At the r2SCAN level, Y2RhCu2 in C2/m, #12 shows a bulk modulus of 86 GPa.
According to r2SCAN, LiN in Immm, #71 has a bulk modulus of 69 GPa.
At the r2SCAN level, Mg3Pd2In in P4/mmm shows a bulk modulus of 73 GPa.
According to r2SCAN+rVV10, La2SeS2 in Immm has a bulk modulus of 51 GPa.
According to r2SCAN, HfNb(PO4)3 in R3c has a bulk modulus of 98 GPa.
At the r2SCAN+rVV10 level, HgGa2Se2 in R-3m, #166 shows a bulk modulus of 27 GPa.
According to r2SCAN, Na2AuAs in Cmcm, #63 has a bulk modulus of 34 GPa.
According to r2SCAN, Ca2NiSn8 in P4/mmm, #123 has a bulk modulus of 56 GPa.
At the r2SCAN+U level, Co5O8 in C2, #5 shows a bulk modulus of 168 GPa.
According to r2SCAN+rVV10, ordered Mg0.5Zn0.5Te in I-42d, #122 has a bulk modulus of 45 GPa.
According to r2SCAN, Pd2Pt2P in Ccc2, #37 has a bulk modulus of 194 GPa.
According to r2SCAN, eta-carbide-type Ti3Cu3O has a bulk modulus of 167 GPa.
According to r2SCAN, UPt in Cmcm has a bulk modulus of 116 GPa.
At the r2SCAN level, Ba4Sc3O10 in I4/mmm, #139 shows a bulk modulus of 111 GPa.
At the r2SCAN level, ZnGa5O8 in F-43m shows a bulk modulus of 189 GPa.
At the r2SCAN level, CdPt3O6 in Cmmm shows a bulk modulus of 220 GPa.
At the r2SCAN level, MgPt2Al in P4/mmm, #123 shows a bulk modulus of 160 GPa.
According to r2SCAN+U, SrMnAsO6 in P312, #149 has a bulk modulus of 115 GPa.
According to r2SCAN+rVV10, ordered In0.25Al0.75Sb in P-43m, #215 has a bulk modulus of 54 GPa.
At the r2SCAN level, SrAl2Si2O8 in C2/c shows a bulk modulus of 92 GPa. In experiments on it, the bulk modulus is 84 GPa (monoclinic feldspar, single crystal, single-crystal XRD in diamond-anvil cell).
According to r2SCAN, Sc4NiPd3 in P4/mmm, #123 has a bulk modulus of 120 GPa.
According to r2SCAN, Ti8C5 in R-3m, #166 has a bulk modulus of 164 GPa.
According to r2SCAN, Nb4Rh5Zn in P4/mmm, #123 has a bulk modulus of 227 GPa.
At the r2SCAN level, BaRh2Sn2 in I4/mmm, #139 shows a bulk modulus of 66 GPa.